trigonal ordered Ge₀.₇₅Si₀.₂₅ [No. 156], neutral germanium-on-silicon antisite (site 2 of 2), 32 atoms/cell | DFT (PBEsol) | average outward displacement of the defect's nearest neighbors: 0.034 Å | largest displacement of a host atom: 0.041 Å
YSc2InN4 [I-4m2], (100) surface, 4.6 Å film | PW91 | calculated electronic band gap: 1.07 eV
corundum (alumina), (0001) slab, 6.5 Å thick film | DFT (PBEsol) | avg. NN distance rNN: 1.784 Å | slab thickness between the outermost nuclei: 4.316 Å | shortest interatomic distance d_min: 1.699 Å
tetragonal ordered Zr₀.₅Ti₀.₅H [No. 115], neutral zirconium vacancy, 32-atom supercell, referenced to the pure elements | DFT-LDA (remark: doubtful: it includes the strain energy of another functional's geometry) | E_form: 3.29 eV
In, (0001) film, about 8 Å thick, with Ag for the outermost In | DFT (PBEsol) | avg. NN distance rNN: 2.838 Å | z_max − z_min of the atomic positions: 4.204 Å | first-neighbor distance from a substitutional site to the film's host atoms: 2.838 Å
tetragonal Hf₂N₂O [No. 139], (101) slab, 3.7 Å thick film | r2SCAN meta-GGA | electron affinity χ: 1.98 eV
monoclinic Cd₅S₂SeTe₂ [No. 8], neutral sulfur vacancy (site 2 of 2), 30 atoms/cell | WC | calculated widest band gap in the vicinity of the Fermi level: 0.277 eV | calculated ε(lowest unoccupied) − ε(highest occupied): 0.277 eV
Ge2SiC [Cm], Ga substituting for Ge (next to 3 C and 1 Ge), 25% Ga | DFT (PBE) | D(E) averaged from about 0.4 eV below to about 0.4 eV above EF: 0.133 states/eV per atom
trigonal ordered In₀.₂₅Ga₀.₇₅S [No. 156], neutral oxygen at an interstitial site, 32-atom supercell, referenced to the pure elements | PBE+D3(BJ) | E_form: -2.23 eV
orthorhombic IrSbTe [No. 29], (100) slab, 12.8 Å thick film | revPBE | ionization potential: 4.77 eV
ordered W₀.₅Mo₀.₅Te₂, sheet, biaxial strain ε∥ = +0.8% | DFT (PBE) | electron affinity χ: 3.78 eV
WC-type niobium nitride, (11-20) slab, 8.9 Å thick film | DFT (PBEsol) (remark: doubtful: it includes the strain energy of another functional's geometry) | surface formation energy: 3.20 J/m^2
InTe [P-6m2], sheet, 2 layers | PBE+D3(BJ) | energy of cleavage: 0.31 J/m^2
hexagonal WMoSe₂S₂ [No. 187], neutral selenium-on-tungsten antisite, 24 atoms/cell | HSE06 hybrid DFT (remark: doubtful) | calculated widest band gap in the vicinity of the Fermi level: 0.623 eV [measured: WMoSe2S2 (alloy, P63/mmc): optical gap = 1.74 eV (nanostructure, UV-Vis absorbance)]
rhombohedral GeBiInTe₄ [No. 160], sheet, thickness 1 layer | optB88-vdW | energy of cleavage: 0.39 J/m^2
monoclinic ordered Sn₀.₅Ge₀.₂₅Si₀.₂₅ [No. 12] | RPBE+D3 (remark: doubtful) | D(E) averaged from about 0.2 eV below to about 0.2 eV above EF: 0.067 states/eV per atom
CoNiSi4 [Pmmn], (100) surface, 5.7 Å film | DFT (PBEsol) | D(E) averaged from about 0.2 eV below to about 0.2 eV above EF: 0.496 states/eV per atom
Cd2HgTe3 [P3m1], Ga substituting for Cd (site 2 of 2), 12.5% Ga | revPBE+D3(BJ) | calculated ε(lowest unoccupied) − ε(highest occupied): 0.000 eV
monoclinic Ge₇C [No. 8] | DFT (PBEsol) | volume: 19.7 A^3/atom
monoclinic ordered Hf₀.₆Zr₀.₄N [No. 12], substitutional titanium on the hafnium site (site 2 of 2), sublattice concentration 1/9 | DFT (PBEsol) | D(E) averaged from about 0.4 eV below to about 0.4 eV above EF: 0.321 states/eV per atom
rhombohedral TlGaPAs [No. 160] | DFT (PBEsol) | volume: 24.8 A^3/atom
trigonal Sn₂PtS₅Se [No. 156] | rev-vdW-DF2 | lattice parameter along the a axis: 3.675 Å | c: 16.82 Å
orthorhombic BaSrF₂Cl₂ [No. 74], (110) slab, 8.6 Å thick film | revTPSS (remark: doubtful: it includes the strain energy of another functional's geometry) | surface formation energy: 0.39 J/m^2
VPtSi, (110) film, about 8 Å thick (on the ordered crystal's own axes) | vdW-DF-C09 | D(E) averaged from about 0.2 eV below to about 0.2 eV above EF: 0.874 states/eV per atom | near-EF spin polarization: 24.14 % | maximum site-projected spin moment: 1.722 μ_B
CrB-type calcium monosilicide, substitutional yttrium on the calcium site, sublattice concentration 1/16 | DFT (PBEsol) | lattice parameter along the a axis: 4.455 Å | cell length b: 10.63 Å | c: 3.856 Å | average distance from the dopant site to its 15 nearest neighbors: 3.407 Å | change in average atomic volume: -0.734 %
monoclinic ordered Sn₀.₀₅Ge₀.₀₅Si₀.₉ [No. 8] | BLYP (remark: doubtful) | electron effective mass m*: 0.28 m_0
zircon-type ScAsO4 [I41/amd] | DFT (PBE) | second-order elastic constant C44: 76.57 GPa | Poisson's ratio (Voigt–Reuss–Hill average): 0.294 | longitudinal wave speed cL in a polycrystal: 7.370 km s⁻¹ | polycrystalline shear wave velocity: 3.981 km s⁻¹ | Debye temperature from elastic wave velocities: 577.7 K
monoclinic AgAlSb₄O₁₂ [No. 10], substitutional tin on the antimony site (site 2 of 2), Sn doping level: 25% | DFT (PBEsol) | lattice parameter along the a axis: 4.421 Å | cell length b: 9.159 Å | c: 5.188 Å | average distance from the dopant site to its 6 nearest neighbors: 2.069 Å | change in average atomic volume: -1.862 %
willemite-II silicon nitride, neutral native nitrogen interstitial, 56 atoms/cell | PBE0+D4 | calculated ε(lowest unoccupied) − ε(highest occupied): 3.065 eV | net spin magnetization integrated over the cell: 1 μ_B | maximum site-projected spin moment: 0.259 μ_B
monoclinic NbWS₄ [No. 6], sheet, thickness 1 layer | DFT-LDA | vacuum work function: 6.20 eV
MoSTe [P3m1], sheet, 3 layers | r2SCAN+rVV10 (remark: doubtful) | D(E) averaged from about 0.2 eV below to about 0.2 eV above EF: 0.104 states/eV per atom
In2TeSe [Cm], sheet, 2 layers | r2SCAN+D3(BJ) | avg. NN distance rNN: 2.700 Å | z_max − z_min of the atomic positions: 14.48 Å | avg. interlayer spacing: 8.768 Å